Crystal	Symmetry	System	Functional	Remark	Result	expt.
Ti$_8$PdSi$_2$Sb$_4$	C2, monoclinic	neutral $\mathrm{Pd_{Sb}}$ defect, 30-atom cell, μ$_i$ = μ$_i$(pure element)	GGA-PBEsol	doubtful: it relaxed to a cell whose proportions differ from the given one's by over 8%	ΔE$_f$ 1.6 eV	-
L12-ordered Fe$_3$Pt	-	$\mathrm{Pd_{Fe}}$ defect, on 1 of 24 sublattice sites	r2SCAN meta-GGA	-	density of electronic states g(E) within roughly 0.4 eV on either side of the Fermi level 0.813 states/eV per atom; spin polarization near E$_F$ -71.32 %; highest spin moment of any atom 3.015 μ_B	-
Ir$_3$InB	Pm$\bar{3}$m, cubic	neutral $\mathrm{v_{In}}$ defect, cell size N$_{atoms}$ = 40	GGA-PBEsol	-	density of electronic states g(E) within roughly 0.4 eV on either side of the Fermi level 0.444 states/eV per atom	-
Li$_6$AgPdGa$_4$Al$_6$	P$\bar{6}$2m, hexagonal	-	AM05	-	density of electronic states g(E) within roughly 0.4 eV on either side of the Fermi level 0.288 states/eV per atom	-
Ga$_2$PSb (11$\bar{2}$0)	P3m1, trigonal	slab thickness = 8.1 Å	GGA-PBEsol	-	ionization potential (IP) 5.0 eV	-
NaGaAs	C2/m, monoclinic	-	r2SCAN meta-GGA	-	a 9.752 Å; b lattice parameter 4.005 Å; c 7.217 Å	-
TaMoN	P4/nmm, tetragonal	$\mathrm{Li_{Ta}}$ defect, on 1 of 8 sublattice sites	r2SCAN+rVV10	-	density of electronic states g(E) within roughly 0.4 eV on either side of the Fermi level 0.309 states/eV per atom	-
Ba$_2$AuO$_2$I (11$\bar{2}$0)	R$\bar{3}$m, rhombohedral	slab thickness = 10.8 Å	revTPSS	doubtful: it includes the strain energy of another functional's geometry	surface energy 0.4 J m-2	-
diantimony trisulfide	P$\bar{1}$, triclinic	-	r2SCAN+D3(BJ)	-	directional harmonic mean hole mass ⟨1/m$_h$*⟩⁻¹ 1.700 m_0	-
AgCuHgGeTe4	I-4	-	vdW-DF2	-	calculated gap between the highest occupied and lowest unoccupied levels 0.000 eV	-
SiSbTe3	#148	two-dimensional (2D) nanosheet, 1 monolayer	HSE12s	-	calculated E$_g$ 1.5 eV	bulk SiSbTe3 (R-3): band gap = 0.6 eV (powder, optical absorption edge)
FrNa$_2$Bi (010)	Pmmn, orthorhombic	slab thickness = 7.6 Å	GGA-PBEsol	-	surface energy 0.2 J m-2	-